Cu<sub>2</sub>S<sub>2</sub>SiTe<sub>2</sub>Zn (space group No. 5), -0.75% (001) biaxial strain | vdW-DF-cx | elastic strain energy 0.782 meV per atom | average in-plane stress (tensile positive) -0.747 GPa
GeNa<sub>2</sub>O<sub>6</sub>Te (space group No. 148), at the lattice parameters of Na<sub>2</sub>TiTeO<sub>6</sub> | HSE06 | calculated energy band gap 1.97 eV
Br<sub>4</sub>InNaRb<sub>2</sub> (space group No. 10) | HSE06 | calculated energy band gap 3.62 eV
Hf4ZrTiN4 (space group P2/m) | rev-vdW-DF2 | volume per atom 13.6 Å^3/atom
TaNiCu2 (space group P4mm) | PBEsol | volume per atom 12.6 Å^3/atom
CdMg<sub>2</sub>S<sub>3</sub> (space group No. 9), at the lattice parameters of Mg<sub>2</sub>ZnS<sub>3</sub> | SCAN+rVV10 | calculated E<sub>g</sub>^dir 3.357 eV
AgSe<sub>2</sub>Y (space group No. 10) | MACE-MPA-0 (machine-learned potential) | compression modulus 41 GPa
AgLiSe (space group No. 194) | N12-SX | calculated E<sub>g</sub>^dir 0.523 eV
beta-HfMo2O8 (space group C2/c), +1.5% uniaxial strain along [100] | r2SCAN | elastic strain energy 0.888 meV per atom | axial stress under uniaxial loading (tensile positive) 1.486 GPa
alpha-tungstic oxide (space group No. 130) | r2SCAN | volume per atom 13.5 Å^3/atom [expt.: volume = 13.74 Å³/atom (diffraction)]
La6MnZnN2 (space group I4/mmm) | PBEsol (remark: without LO-TO splitting) | highest optical phonon frequency at Γ 376 cm-1
AlBaGaS<sub>4</sub> (space group No. 125) | PBEsol | single-crystal elastic constant C13 17.27 GPa | single-crystal elastic constant C33 98.66 GPa | single-crystal elastic constant C44 16.69 GPa | Hill-averaged Poisson ratio 0.270 | longitudinal wave speed c<sub>L</sub> in a polycrystal 4.178 km s⁻¹ | v<sub>t</sub> (polycrystal) 2.347 km s⁻¹